First-principles data

PBE+D3(BJ) gives trigonal Se (space group P3221) (at 6 GPa) a volume of 21.1 A^3/atom. In the lab, Se (P3221) at ambient pressure shows a volume of 27.10 Å³/atom (diffraction). r²SCAN predicts that MoRu$_{3}$ (space group P6$_{3}$/mmc, No. 194) ((0001) in-plane biaxial strain of +3%) has a volume of 14.5 A^3/atom. GGA-PBEsol gives Ta$_{5}$Ti$_{2}$C$_{6}$Si (space group R3m, No. 160) a volume of 11.5 A^3/atom. GGA-PBEsol gives FeRhPtAl (space group Pmmm, No. 47) a volume of 13.5 A^3/atom. PET-MAD-S 1.6 (machine-learned potential) gives W$_{7}$Nb (space group P$\bar{4}$m2, No. 115) a volume of 16.4 A^3/atom. optB88-vdW predicts that hcp rhenium (P = 10 GPa) has a volume of 14.6 A^3/atom. When Re (P63/mmc) at ambient pressure is measured, the volume is 14.71 Å³/atom (diffraction). LDA predicts that ZnB2CSi (space group Pmn21) (at 6 GPa) has a volume of 10.8 A^3/atom. SevenNet-l3i5 (machine-learned potential) predicts that CuCdZn$_{4}$O$_{6}$ (space group Cm, No. 8) has a volume of 13.0 A^3/atom. MACE-MPA-0 (machine-learned potential) predicts that ordered Sn$_{0.375}$Si$_{0.125}$Ge$_{0.5}$ (space group Cm, No. 8) ((001) in-plane biaxial strain of -1%) has a volume of 27.1 A^3/atom. MACE-MPA-0 (machine-learned potential) predicts that HfSn3Se8 (space group R-3m) has a volume of 28.1 A^3/atom. GFN1-xTB (tight binding) predicts that boron phosphide (space group Fm$\bar{3}$m, No. 225) has a volume of 10.6 A^3/atom. Experimentally, BP (F-43m) has a volume of 11.68 Å³/atom (diffraction). GGA-PBEsol predicts that Ag$_{2}$CuSn (space group Pmn2$_{1}$, No. 31) ((001) in-plane biaxial strain of -1.5%) has a volume of 16.6 A^3/atom. r²SCAN predicts that indium antimonide (uniaxially strained by +1% along [111]) has a volume of 35.4 A^3/atom. When unstrained InSb (F-43m) is measured, the volume is 33.98 Å³/atom (diffraction). GGA-PBE gives ordered Hg$_{0.5}$Zn$_{0.5}$Se (space group P3m1, No. 156) ((10$\bar{1}$0) in-plane biaxial strain of -1.6%) a volume of 26.6 A^3/atom. PET-OMat-S+D3(BJ) (machine-learned potential) predicts that epsilon-indium sulfide has a volume of 22.2 A^3/atom. In experiments on it, the volume is 21.83 Å³/atom (diffraction). GGA-PBEsol gives PbLaTi2O6 (space group R32) a volume of 12.0 A^3/atom. GGA-PBE gives yttrium tantalate (space group P$\bar{4}$m2, No. 115) a volume of 11.6 A^3/atom. Measurements on YTaO4 (P2/c) find a volume of 12.22 Å³/atom (diffraction). GGA-PBEsol predicts that GST124 (space group R$\bar{3}$m, No. 166) ((10$\bar{1}$0) in-plane biaxial strain of +1.5%) has a volume of 29.2 A^3/atom. PET-OMat-S (machine-learned potential) predicts that ordered Ga$_{0.125}$Al$_{0.875}$N (space group P3m1, No. 156) has a volume of 10.8 A^3/atom. PET-MAD-S 1.6 (machine-learned potential) predicts that YHf$_{2}$Zr (space group P$\bar{6}$m2, No. 187) (P = 1 GPa) has a volume of 24.3 A^3/atom. LDA predicts that GaInO$_{3}$ (space group Cm, No. 8) has a volume of 11.8 A^3/atom. Experimentally, GaInO3 (P63/mmc) has a volume of 11.42 Å³/atom (diffraction). rev-vdW-DF2 gives Sc$_{2}$Ge$_{3}$S$_{6}$ (space group R3m, No. 160) a volume of 21.0 A^3/atom. GGA-PBEsol gives ordered Hf$_{0.5}$Ti$_{0.5}$O$_{2}$ (space group P2$_{1}$2$_{1}$2, No. 18) a volume of 11.2 A^3/atom. PET-OMAD-S (machine-learned potential) gives Sc$_{4}$In$_{3}$N$_{7}$ (space group R$\bar{3}$m, No. 166) (R$\bar{3}$m site ordering, fraction of unlike pairs = 14%) a volume of 11.7 A^3/atom. GGA-PBEsol predicts that TaWMo$_{6}$ (space group Pm, No. 6) ((001) in-plane biaxial strain of -1%) has a volume of 15.5 A^3/atom. SevenNet-l3i5 (machine-learned potential) gives Hf$_{2}$PdH$_{2}$ (space group I4/mmm, No. 139) ((001) in-plane biaxial strain of +1.5%) a volume of 12.7 A^3/atom. PET-MAD-S 1.6 (machine-learned potential) gives cadmium tin phosphide (space group R3m, No. 160) (uniaxially strained by -2.4% along [1$\bar{1}$00]) a volume of 25.6 A^3/atom. r2SCAN+rVV10 gives CsCl-type thallium iodide a volume of 36.9 A^3/atom. In experiments on it, the volume is 36.99 Å³/atom (diffraction). vdW-DF-C09 gives Cu3CoNi2P3 (space group Amm2) (-0.5% biaxial strain in the (010) plane) a volume of 11.6 A^3/atom. MACE-MPA-0 (machine-learned potential) predicts that Nb3WPd4Si4 (space group Pm) has a volume of 14.7 A^3/atom. GGA-PBEsol gives Co$_{6}$PtNi (space group P$\bar{6}$m2, No. 187) (uniaxially strained by +1.6% along [0001]) a volume of 11.1 A^3/atom. GGA-PBEsol predicts that Cu2MnGaTe4 (space group I-4) has a volume of 26.4 A^3/atom.